Computed values

## Ag2TaSbO6 in R-3
PET-OMat-S (machine-learned potential) results
atomic volume: 12 A^3/atom

## BaSrBi in I4/mmm, +1% isotropic strain within the (001) plane
GGA-PBEsol results
atomic volume: 40 A^3/atom

## FeMnNi in Fmm2, uniaxial strain ε = -1% along [100]
PET-OMat-S (machine-learned potential) results
atomic volume: 11 A^3/atom

## Mg5Au in R32
EAM (force field) results
atomic volume: 21 A^3/atom

## NiAl2 in Immm
GGA-PBEsol results
atomic volume: 13 A^3/atom

## ZrSnSe4 in Cmmm, at 4.5 gigapascals
PET-OMAD-S (machine-learned potential) results
atomic volume: 25 A^3/atom

## SnSiGeO6 in P2, at 4 gigapascals
DFT-LDA results
atomic volume: 16 A^3/atom

## NdAuOS in P4/nmm
MACE-MPA-0 (machine-learned potential) results
atomic volume: 18 A^3/atom

## CuC5N3H4S in P21, at 4 GPa
CHGNet 0.3.0+D3(BJ) (machine-learned potential) results
atomic volume: 9 A^3/atom
experiment: CuC5N3H4S (P21) at ambient pressure: volume = 12.08 Å³/atom (293 K, diffraction)

## face-centered cubic platinum
GGA-PBE results
atomic volume: 16 A^3/atom
experiment: volume = 15.08 Å³/atom (diffraction)

## scandium sesquioxide (Sc2O3) in R-3c, uniaxial strain ε = -3% along [1-100]
rigid-ion Morse (force field) results
atomic volume: 12 A^3/atom
experiment: unstrained Sc2O3 (Ia-3): volume = 11.96 Å³/atom (diffraction)

## Ba2ZrTiO6 in Fm-3m
GGA-PBEsol results
atomic volume: 14 A^3/atom

## AlB3N4 in C2/m
r2SCAN+D3(BJ) results
atomic volume: 10 A^3/atom

## Ru2FeSn in Fm-3m
SevenNet-l3i5 (machine-learned potential) results
atomic volume: 15 A^3/atom
experiment: volume = 14.91 Å³/atom (diffraction)

## ZrGeSi2O8 in C2/m, at 2 gigapascals
rigid-ion Morse (force field) results
atomic volume: 10 A^3/atom

## platinum disulphide (PtS2) in P-3m1
DFT-LDA results
atomic volume: 17 A^3/atom
experiment: volume = 18.26 Å³/atom (diffraction)